DFT results

[PBEsol] B4Rh5 in #194, -1% uniaxial strain along [11-20]: strain energy Es = 0.675 meV atom⁻¹, uniaxial normal stress (compression negative) = -1.937 GPa
[PET-OMat-S (machine-learned potential)] LaRu3Si2 in #191 (remark: doubtful: it relaxed to a cell whose proportions differ from the given one's by over 8%): V/N = 16.9 A^3/atom [measured: LaRu3Si2 (P63/m): volume = 16.55 Å³/atom (diffraction)]